Simulation summary

Compound; Space group; Case; Theory; Remark; Result; experiment
TiFeO3; R3c; -1% biaxial strain in the (0001) plane; GGA-PBE; -; "cell length a 5.064 angstrom; c-axis lattice parameter 13.96 angstrom; volumetric mass density 4.877 g/cm^3; average nearest-neighbor distance 1.935 angstrom; shortest Ti–X distance (X in the first shell) 1.908 angstrom; d_max from Ti to its first coordination shell 2.117 angstrom"; "unstrained TiFeO3 (R3c): a = 5.123, c = 13.76 Å (powder diffraction); unstrained TiFeO3 (wangdaodeite (LiNbO3 type), R3c): density = 4.9 g/cm³"
rock-salt CsCl; Fm-3m; -; DFT-LDA; -; static εr 5.4; CsCl (Pm-3m): static permittivity = 7.2
InSbSeTe2; -; 2D slab, biaxial in-plane strain ε = +1.5%; PET-MAD-S 1.6+D3(BJ) (machine-learned potential); without LO-TO splitting; top zone-centre optical mode 180 cm-1; -
rhombohedral GeZnSn2O6; R3; -; vdW-DF-C09; doubtful: it includes the strain energy of another functional's geometry; formation enthalpy -1.47 eV/atom; -
ε-InSe; -; -; r2SCAN+D4; -; atomic volume 29.8 Å3/atom; -
benitoite-type BaTiSi3O9; -; (10-10)-plane biaxial strain: -0.5%; PET-OMat-S (machine-learned potential); -; "strain energy Es 0.460 meV per atom; average in-plane normal stress (+ tensile, − compressive) -1.066 GPa"; -
monoclinic ordered Ta0.5Nb0.5Mo; P2/m; -; GGA-PBEsol; -; theoretical energy gap 0.00 eV; -
rhombohedral ordered MnZr0.5Ti0.5O3; R3; -; PET-OMat-S (machine-learned potential); -; softest optical mode frequency at q = 0 (negative if unstable) 145.2 cm-1; -